Simulation summary

At the rev-vdW-DF2 level, Sr2Ag (I4/mcm) (remark: doubtful: it includes the strain energy of another functional's geometry) shows a ΔHf of -0.20 eV atom⁻¹.
According to GGA-PBEsol, MoTa5 (P4/mmm, no. 123) has a bulk modulus of 217 GPa.
At the HSE level, AuCuMgSn (F-43m, no. 216) (remark: doubtful: the cell is unstable against strain in DFT) shows an elastic constant C11 of 69.36 GPa, an elastic constant C12 of 89.32 GPa and an elastic constant C44 of 14.05 GPa.
At the r2SCAN+D3(BJ) level, beta-InSe (+1% strain along the [11-20] axis, no transverse cell relaxation) (remark: without LO-TO splitting) shows a top zone-centre optical mode of 226 1/cm. In experiments on unstrained InSe (P63/mmc), the highest zone-centre phonon is 227 cm⁻¹ (micro-Raman at room temperature).
At the r²SCAN level, BeCdPo2 (Pmn21) (remark: doubtful: two programs disagree under PBEsol) shows a hole effective mass mh* harmonically averaged over directions of 0.129 m0.
According to GGA-PBEsol, SrCdO2 (R-3m) has an elastic constant C33 of 169.4 GPa, an elastic constant C44 of 41.90 GPa, a Hill-averaged Poisson ratio of 0.341, a polycrystalline longitudinal elastic wave velocity vl of 5.051 km/s, a S-wave velocity of the polycrystalline material of 2.478 km/s and an elastic Debye temperature θD of 339.1 K.
At the r²SCAN level, Ca4IrN4Rh2Ru (Fmmm, no. 69) shows a ΔHf of -0.68 eV atom⁻¹.
According to GFN1-xTB (tight binding), Nb3SSe7W (P3m1, no. 156) (remark: doubtful: it relaxed to a cell whose proportions differ from the given one's by over 8%) has an atomic volume of 17.8 Å3/atom.
According to r²SCAN, AlGa3Sb4 (Amm2, no. 38) (+2.4% strain along the [001] axis, no transverse cell relaxation) (remark: without LO-TO splitting) has a top zone-centre optical mode of 317 1/cm.
At the HSE level, K4PdPtS4 (Cm, no. 8) shows a hole effective mass mh* harmonically averaged over directions of 1.351 m0, a G_VRH of 15.18 GPa, a modulus of elasticity (Hill average) of 40.00 GPa, an ω_max(Γ) of the simulation cell of 354.6 1/cm, a K2PtS2–K2PdS2 mixing energy (Cmc21 endmembers as reference) of 0.043 meV per atom and a Hill-averaged Poisson ratio of 0.318.
At the HSE level, Ni3Sr2 (P-3m1, no. 164) shows a density of states N(E) averaged over approximately EF ± 0.2 eV of 0.624 states/eV per atom, a G_VRH of 17.02 GPa, a modulus of elasticity (Hill average) of 44.37 GPa, an elastic constant C11 of 112.3 GPa, an elastic constant C12 of 41.85 GPa and an elastic constant C13 of 4.24 GPa.
At the HSE level, GaSc3 (I4/mmm, no. 139) shows a ΔHf of -0.33 eV atom⁻¹.